Simulation summary

compound  symmetry  system  method  remark  result  experiment
In2Al3Sb5  Cm  Ga substituting for In, 1 in 6  r²SCAN  -  lattice constant a 7.707 Å; lattice constant b 22.27 Å; lattice constant c 4.449 Å; mean distance from the doped site to its 4 nearest neighbours 2.671 Å; change in volume per atom -1.284 %  -
Ag2GeS3  Cc  -  GGA-PBEsol  -  lattice constant a 6.700 Å; lattice constant b 12.09 Å; lattice constant c 6.656 Å  -
sodalite-type Ca4Al6O13  -  P incorporated on the O sublattice (3-fold site), 1 in 26  HSE  -  lattice constant a 8.846 Å; mean distance from the doped site to its 2 nearest neighbours 2.304 Å; change in volume per atom 1.607 %  -
rock-salt ScN  Fm-3m  -  r²SCAN  -  lattice constant a 4.498 Å  a = 4.5 Å (diffraction)
TaIr5Al4  P4/mmm  -  r²SCAN  -  lattice constant a 2.935 Å; lattice constant c 16.10 Å  -
YLuNb2O8  P2  -  r²SCAN  -  lattice constant a 5.082 Å; lattice constant b 5.397 Å; lattice constant c 5.285 Å  -
Ti2SiGe3  C222  -  r²SCAN  -  lattice constant a 4.970 Å; lattice constant b 8.521 Å; lattice constant c 8.699 Å  -
chalcopyrite-type CuPN2  -  -  HSE  -  lattice constant a 4.486 Å; lattice constant c 7.637 Å  a = 4.503, c = 7.616 Å (powder X-ray diffraction)
LaYAg2  Fm-3m  -  r²SCAN  -  lattice constant a 7.459 Å; density 7.100 g/cm³; mean distance to the nearest neighbour 3.230 Å; shortest distance between two atoms 3.230 Å  -
BaMg6Sn2  P4/mmm  Ag substituting for Mg (14-fold site), 1 in 24  r²SCAN  -  lattice constant a 4.773 Å; lattice constant c 10.38 Å; mean distance from the doped site to its 14 nearest neighbours 3.240 Å; change in volume per atom -1.232 %  -
Ru6CoAg  P4/mmm  Au incorporated on the Ag sublattice, 1 in 4  r²SCAN  -  lattice constant a 3.775 Å; lattice constant c 7.581 Å; mean distance from the doped site to its 12 nearest neighbours 2.723 Å; change in volume per atom 0.080 %  -
Y3CuAl3Si2  P31m  -  r²SCAN  -  lattice constant a 6.910 Å; lattice constant c 4.168 Å  -
AlICl6  P21  -  r²SCAN+D3(BJ)  -  lattice constant a 6.084 Å; lattice constant b 10.92 Å; lattice constant c 7.022 Å  -
TiTa2Nb5C4  P3m1  Mn incorporated on the Ti sublattice, 1 in 4  r²SCAN  -  lattice constant a 3.114 Å; lattice constant c 19.80 Å; mean distance from the doped site to its 3 nearest neighbours 2.139 Å; change in volume per atom -0.376 %  -
Ti2AlN  P63/mmc  Ga substituting for Al, 1 in 8  r²SCAN  -  lattice constant a 2.979 Å; lattice constant c 13.58 Å; mean distance from the doped site to its 12 nearest neighbours 2.894 Å; change in volume per atom -0.155 %  -
GeSi3C3Sn  P1  P incorporated on the C sublattice (site 6 of 6), 1 in 12  r²SCAN  -  lattice constant a 3.358 Å; lattice constant b 6.037 Å; lattice constant c 11.83 Å; mean distance from the doped site to its 4 nearest neighbours 2.296 Å; change in volume per atom 3.704 %  -
Y8C3NSe4  R-3m  Zr incorporated on the Y sublattice (next to 2 C and 1 N), 12.5% Zr  r²SCAN  -  lattice constant a 7.419 Å; lattice constant c 19.52 Å; mean distance from the doped site to its 3 nearest neighbours 2.323 Å; change in volume per atom -2.406 %  -
CsCeCdSe3  Cmcm  P incorporated on the Se sublattice (4-fold site), 1 in 18  GGA-PBEsol  -  lattice constant a 4.348 Å; lattice constant b 15.73 Å; lattice constant c 11.18 Å; mean distance from the doped site to its 4 nearest neighbours 2.697 Å; change in volume per atom -1.339 %  -
TiRh5Zn2  I4/mmm  -  r²SCAN  -  lattice constant a 3.949 Å; lattice constant c 14.03 Å; density 10.52 g/cm³; mean distance to the nearest neighbour 2.623 Å; shortest distance between two atoms 2.608 Å  -
Ti8C4NO3  R-3m  Si incorporated on the C sublattice (site 1 of 2), 6.25% Si  r²SCAN  -  lattice constant a 6.097 Å; lattice constant c 15.12 Å; mean distance from the doped site to its 6 nearest neighbours 2.326 Å; change in volume per atom 2.151 %  -
In6P4AsSb  P3m1  Si incorporated on the As sublattice, 1 in 4  r²SCAN  -  lattice constant a 4.247 Å; lattice constant c 21.16 Å; mean distance from the doped site to its 4 nearest neighbours 2.537 Å; change in volume per atom -0.589 %  -
HfTaSi  I4/mmm  -  r²SCAN  -  lattice constant a 3.823 Å; lattice constant c 14.54 Å; density 12.11 g/cm³; mean distance to the nearest neighbour 2.726 Å; shortest distance between two atoms 2.704 Å  -
SrY2Sn9  P4/mmm  Hf incorporated on the Y sublattice, 1 in 4  r²SCAN  doubtful: the cells may differ in a second way, such as a distortion that only some of them made, so their differences needn't come from the stated change  lattice constant a 4.756 Å; lattice constant c 14.19 Å; mean distance from the doped site to its 12 nearest neighbours 3.246 Å; change in volume per atom 0.335 %  -
FrAlGe  P4/nmm  Si incorporated on the Ge sublattice, 1 in 8  r²SCAN  -  lattice constant a 4.336 Å; lattice constant c 10.13 Å; mean distance from the doped site to its 4 nearest neighbours 2.583 Å; change in volume per atom -0.206 %  -